HSE run on RaSn2O5 in Cmce finished: cell volume per atom = 15.0 Å^3/atom
r²SCAN run on Sr3Ca4Zn8Os(CO3)16 in R-3 finished: cell volume per atom = 10.8 Å^3/atom
r²SCAN run on PbGa2Pt6Mg3 in I4/mmm, No. 139 finished: cell volume per atom = 16.8 Å^3/atom
r²SCAN run on YTm2SiO5N in Cmc2_1, No. 36 finished: cell volume per atom = 12.5 Å^3/atom
r²SCAN run on Co6TiGe6 in P6/mmm, No. 191 finished: cell volume per atom = 12.6 Å^3/atom
r2SCAN+rVV10 run on InMg3K24I32 in Fm-3m, No. 225 finished: cell volume per atom = 44.5 Å^3/atom
r²SCAN run on Zr8C7Te2 in P-3m1 finished: cell volume per atom = 15.7 Å^3/atom
r²SCAN run on monoclinic gallia finished: cell volume per atom = 10.6 Å^3/atom; vs expt.: volume = 10.44 Å³/atom (273 K, diffraction)
r²SCAN run on Re2Mg5N8 in Pm, No. 6 finished: cell volume per atom = 13.8 Å^3/atom
r²SCAN run on Al2MnLi in P4/mmm, No. 123 finished: cell volume per atom = 14.5 Å^3/atom
r²SCAN run on ZnMnRbAs2 in I-4m2, No. 119 finished: cell volume per atom = 24.6 Å^3/atom
r²SCAN run on InCsO2 in R-3m, No. 166 finished: cell volume per atom = 17.0 Å^3/atom